Computed values

With DFT-PBEsol, we obtain for Sc2RhCu (No. 225) an electronic density of states near the Fermi level (within about 0.2 eV) of 0.656 states/eV per atom, an average vF of 5.294 10⁵ m/s, a G_Hill of 44.05 GPa, a polycrystalline Young's modulus (Hill) of 118.1 GPa, a second-order elastic constant C11 of 169.5 GPa and a second-order elastic constant C12 of 100.7 GPa.
With DFT-r2SCAN, we obtain for Pd2Ni13 (No. 2) an electronic density of states near the Fermi level (within about 0.4 eV) of 1.179 states/eV per atom, a spin polarization ratio near the Fermi energy of -76.43 % and a max. atomic spin moment ms of 0.840 μ_B.
With DFT-r2SCAN, we obtain for disodium disulfide (No. 64) (remark: doubtful: it relaxed to a cell whose proportions differ from the given one's by over 8%) a me* of 0.63 m0.
With DFT-PBEsol, we obtain for GdCoPb5 (No. 123) a polycrystalline shear wave velocity of 1.131 km s⁻¹ and a Debye temperature derived from elastic moduli of 129.4 K.
Calculations on VNi2Al (No. 123) with DFT-PBEsol yield a lowest ω_opt(Γ) (< 0 if imaginary) of 168.0 cm-1.
Calculations on LiLa2RuO6 (No. 14) (under biaxial strain of -2.4% in the (001) plane) with DFT-PBEsol yield a net magnetic moment μ of 0.30 Bohr magnetons per atom.
Calculations on Mg2Pt9Au (No. 123) with MS-B86bl yield an enthalpy of formation of -0.39 eV atom⁻¹.
With PBEsol+SOC, we obtain for Cu4Sn (No. 166) an electronic density of states near the Fermi level (within about 0.2 eV) of 0.293 states/eV per atom.
Calculations on a sheet of Pb2SSe (-0.8% biaxial strain in its plane) with DFT-r2SCAN (remark: doubtful) yield a me* of 0.15 m0.
Calculations on Cu6SnGe (No. 123) with rMS-RPBEl yield an electronic density of states near the Fermi level (within about 0.2 eV) of 0.310 states/eV per atom.
With EV93, we obtain for Sn2Mg3S4Se (R3m) a directionally averaged hole effective mass (harmonic mean) of 2.572 m0.
With DFT-HSE06, we obtain for Ir4Cd3Si (I4/mmm) (remark: without LO-TO splitting) a maximum zone-center phonon frequency (no LO-TO splitting) of 264 cm-1.
Calculations on zinc tin trioxide (No. 155) with rigid-ion Morse (force field) yield an incompressibility of 160 GPa.
With PET-OMat-S (machine-learned potential), we obtain for In3Ga4N6As (Cm) an enthalpy of formation of -0.17 eV atom⁻¹.
With DFT-r2SCAN, we obtain for Sc6ZnHgN2 (No. 155) an enthalpy of formation of -1.19 eV atom⁻¹.
Calculations on NbSbTe (No. 129) with PBEsol+DMFT yield a long-time d-shell moment in the paramagnet (maximum over sites) of 0.404 μ_B, a max. instantaneous d moment of 1.815 μ_B and an effective mass enhancement of 1.273.
Calculations on Pb6Se5Te (No. 164) with DFT-r2SCAN yield a theoretical direct gap Eg,dir of 0.731 eV.
With PET-OMat-S (machine-learned potential), we obtain for V2ZrPd4Ge2Si2 (No. 71) an incompressibility of 134 GPa.
With DFT-r2SCAN, we obtain for Rb2CuAuI6 (No. 139) a volume per atom of 40.1 A^3/atom.
Calculations on C5H5ClIAs (No. 11) with HSE06+D3(BJ) yield a theoretical VBM–CBM gap of 3.26 eV.
With DFT-r2SCAN, we obtain for RuPtNi2Ge2 (No. 99) a ρ of 11.64 g/cm³, an average nearest-neighbor distance of 2.394 Å, an a-axis lattice constant of 3.592 Å, a c-axis length of 6.178 Å and a Ru-site bond length averaged over the 13 nearest neighbours of 2.822 Å.
With DFT-HSE06, we obtain for BeNa2GeO4 (I-4) an enthalpy of formation of -2.08 eV atom⁻¹.
With DFT-HSE06, we obtain for BaNiO2 (No. 63) a volume per atom of 15.7 A^3/atom. Measurements on BaNiO2 (Cmcm) find a volume of 15.58 Å³/atom (diffraction).
Calculations on tetragonal TaRu with DFT-PBEsol yield a reflectance at 589 nm of 50.30 %, an index of refraction n for 589 nm light of 3.924, a k (589 nm) of 2.708 and an index of refraction n for 193 nm light of 1.253.
Calculations on ZrNbGaC (No. 187) with DFT-r2SCAN yield a theoretical VBM–CBM gap of 0.00 eV.
With DFT-r2SCAN, we obtain for CdZn3O4 (No. 166) (under biaxial strain of -2% in the (0001) plane) an a-axis lattice constant of 3.032 Å, a c-axis length of 31.16 Å, a ρ of 7.481 g/cm³, an average nearest-neighbor distance of 2.155 Å, a d_min(Cd–first shell) of 2.322 Å and a distance from cadmium to the furthest atom in its first coordination sphere of 2.322 Å.
With DFT-PBEsol, we obtain for chalcopyrite cadmium germanium diarsenide a volume per atom of 25.0 A^3/atom.
With r²SCANh, we obtain for CrRuP (No. 62) (under 7.5 GPa pressure) a theoretical VBM–CBM gap of 0.47 eV.
Calculations on AgFe2SbTe4 (Ama2) with r²SCAN+rVV10 (remark: not the ground state) yield an electronic density of states near the Fermi level (within about 0.4 eV) of 0.466 states/eV per atom, a spin polarization ratio near the Fermi energy of -52.12 % and a max. atomic spin moment ms of 3.440 μ_B.
With OFR2, we obtain for La4PtZn2Pd (No. 25) (remark: doubtful: it includes the strain energy of another functional's geometry) an enthalpy of formation of -0.64 eV atom⁻¹.
With DFT-r2SCAN, we obtain for MgHgSe2 (P-4m2) a G_Hill of 15.58 GPa, a polycrystalline Young's modulus (Hill) of 42.34 GPa, a second-order elastic constant C11 of 76.75 GPa, a second-order elastic constant C12 of 30.78 GPa and a second-order elastic constant C13 of 44.13 GPa.
With HISS, we obtain for HfV2SnS8 (No. 10) a theoretical VBM–CBM gap of 0.00 eV.